Computed values

- intermetallic Ni3Pd [I4/mmm], ferromagnetic configuration: OFR2 computed bandgap 0.00 eV
- PdGe (palladium germanide) [Cmcm], same cell size and shape as PdSb: LAK computed bandgap 0.00 eV
- SnMoTe4 (tin molybdenum telluride) [Cm]: HSE06 hybrid DFT computed bandgap 0.00 eV
- Pb2SnS3 [Pmmn]: HSE06 hybrid DFT computed bandgap 1.19 eV
- TiNbSe4 (titanium niobium selenide) [C2/m]: LDA+U computed bandgap 0.00 eV
- PbHfO3 (lead hafnium oxide) [P6_3/mmc]: vdW-DF-cx computed bandgap 2.93 eV; vs measured: PbHfO3 (perovskite, Pbam): band gap 3.4 eV (optical measurement)
- Ba6Re2N6O [R-3], -0.8% (0001) biaxial strain: HSE06 hybrid DFT computed bandgap 0.00 eV
- PN2F5 [Immm]: TASK computed bandgap 8.84 eV